Simulation summary

TiVO4 (space group Pmn21), +0.5% biaxial strain in the (001) plane
functional: GGA-PBE
density of states within about 0.4 eV of the Fermi level: 0.340 states/eV per atom
spin polarisation near the Fermi level: 95.24 %
largest spin moment on one atom: 0.974 μB

monoclinic ordered Si1.5Ge0.5C (space group Cm), biaxial ε∥ = -1.6%, (001) plane
functional: GGA-PBEsol
remark: doubtful
energy relative to the unstrained cell: 6.039 meV/atom
mean in-plane stress, positive in tension: -4.191 GPa

cubic double perovskite Ba2YNbO6, biaxial ε∥ = -0.5%, (111) plane
functional: DFT-LDA
computed smallest direct gap: 2.926 eV
experimental value: unstrained Ba2YNbO6 (Fm-3m): band gap = 3.8 eV (powder, diffuse reflectance)

orthorhombic Fe4CoPt2Ni (space group Amm2)
functional: GGA-PBEsol
density of states within about 0.2 eV of the Fermi level: 1.007 states/eV per atom
spin polarisation near the Fermi level: -46.28 %
largest spin moment on one atom: 2.636 μB

Ru3Pt (space group P-6m2), -1% biaxial strain in the (0001) plane
functional: revPBE
computed band gap: 0.00 eV

HfNbV2S8 (space group P2/m)
functional: SCAN
remark: doubtful: it includes the strain energy of another functional's geometry
formation energy: -1.05 eV/atom

ZrOS (space group F-43m)
functional: WC
computed smallest direct gap: 1.503 eV

rhombohedral LiAsF6 (space group R-3), ε_biax = +1.6% in the (0001) plane, all other strains zero
functional: PBE0@PBE
computed band gap: 8.98 eV